{"formula": "B20 CoSi(0 0 1) surface", "sg": "P2₁3, no. 198", "case": "6.6 Å thick film", "xc": "DFT-PBE", "E_vac − E_F [eV]": 4.55, "experiment": "CoSi (P213): work function 4.87 eV (polycrystal)"}
{"formula": "VScSi₄", "case": "thin film exposing the (110) face, around 8 Å in thickness, indices relative to the ordered structure's axes, outermost Sc exchanged for Y", "xc": "DFT-r2SCAN", "remark": "doubtful: the cells may differ in a second way, such as a distortion that only some of them made, so their differences needn't come from the stated change", "E_vac − E_F [eV]": 3.75}
{"formula": "orthorhombic NiGe", "sg": "Pnma", "case": "(010) surface, 6.9 Å film", "xc": "DFT-PBE", "E_vac − E_F [eV]": 4.56}
{"formula": "CaF2-type Al₂Pt(1 1 1) surface", "case": "13.6 Å thick film", "xc": "DFT-PBEsol", "E_vac − E_F [eV]": 4.23}
{"formula": "Fe₂PBr", "sg": "P4mm, no. 99", "case": "two-dimensional structure, 3 ML", "xc": "PBE+D3(BJ)", "remark": "doubtful", "E_vac − E_F [eV]": 5.42}
{"formula": "Pb₃Si₂C₃", "case": "As_{Pb} center (next to 1 C) in a sheet, 16.7% As substitution", "xc": "DFT-r2SCAN", "remark": "doubtful", "E_vac − E_F [eV]": 4.02}
{"formula": "fcc Pd(0 0 1) surface", "case": "3.9 Å thick film", "xc": "rVV10", "E_vac − E_F [eV]": 5.40, "experiment": "Pd (Fm-3m): work function 4.99 eV (Richardson value, thermionic emission)"}
{"formula": "Al₂NiRh(1 1 0) surface", "sg": "P4/mmm, no. 123", "case": "8.4 Å thick film", "xc": "DFT-PBE", "E_vac − E_F [eV]": 4.76}
{"formula": "HfSeTe", "case": "two-dimensional structure", "xc": "RPBE", "remark": "doubtful", "E_vac − E_F [eV]": 4.73}
{"formula": "Nb₂PdS₆", "sg": "C2/m, no. 12", "case": "two-dimensional structure, 2 ML", "xc": "r2SCAN+rVV10", "E_vac − E_F [eV]": 5.77}
{"formula": "Mo(1 1 1) surface", "sg": "Im-3m, no. 229", "case": "6.3 Å thick film", "xc": "DFT-PBEsol", "E_vac − E_F [eV]": 4.01, "experiment": "work function 4.55 eV (bcc, single crystal, (111) face)"}
{"formula": "MnP-type IrSi(1 0 0) surface", "case": "11.1 Å thick film", "xc": "DFT-PBEsol", "E_vac − E_F [eV]": 5.05, "experiment": "IrSi (Pnma): work function 5.08 eV (photoemission in UHV)"}
{"formula": "SnZnSb₂(1 1 0) surface", "sg": "I-42d, no. 122", "case": "6.7 Å thick film", "xc": "DFT-r2SCAN", "E_vac − E_F [eV]": 4.77}
{"formula": "AsGaSe₂Te", "sg": "Cm, no. 8", "case": "two-dimensional structure, 2 ML", "xc": "DFT (LDA)", "remark": "doubtful", "E_vac − E_F [eV]": 5.56}
{"formula": "Mo₂TiHfSi₄(1 0 0) surface", "sg": "C2/m, no. 12", "case": "12.5 Å thick film", "xc": "DFT-PBEsol", "E_vac − E_F [eV]": 4.02}
{"formula": "B2 RuTi(1 1 0) surface", "sg": "Pm-3m, no. 221", "case": "6.5 Å thick film", "xc": "vdW-DF-cx", "E_vac − E_F [eV]": 4.72}
{"formula": "AlCu₄(10-11) surface", "sg": "R-3m, no. 166", "case": "4.5 Å thick film", "xc": "DFT-PBEsol", "E_vac − E_F [eV]": 4.43}
{"formula": "NiCoTiSi₆(1 0 0) surface", "sg": "I4mm, no. 107", "case": "7.3 Å thick film", "xc": "r2SCAN+rVV10", "E_vac − E_F [eV]": 4.78}
{"formula": "Sb", "case": "(0001) film, about 15 Å thick", "xc": "AM05", "E_vac − E_F [eV]": 4.14}
{"formula": "Lu₂PBi(11-20) surface", "sg": "R-3m, no. 166", "case": "6.0 Å thick film", "xc": "DFT-PBE", "E_vac − E_F [eV]": 3.96}
{"formula": "AlFe", "case": "thin film exposing the (110) face, ≈8 Å thick, Al → Ti substitution at the outermost Al sites", "xc": "DFT-r2SCAN", "remark": "doubtful", "E_vac − E_F [eV]": 4.98}
{"formula": "ReWSe₄", "sg": "Cm, no. 8", "case": "two-dimensional structure, 2 ML", "xc": "PBE+D3(BJ)", "E_vac − E_F [eV]": 4.12}
{"formula": "Al₂CuS₄", "case": "Sn_{Al} center (4-fold site) in a sheet, on 1 of 8 sublattice sites", "xc": "rSCAN", "remark": "doubtful", "E_vac − E_F [eV]": 6.94}
{"formula": "WPtPd", "sg": "Imm2", "case": "(100) surface, 5.5 Å film", "xc": "rev-vdW-DF2", "E_vac − E_F [eV]": 5.17}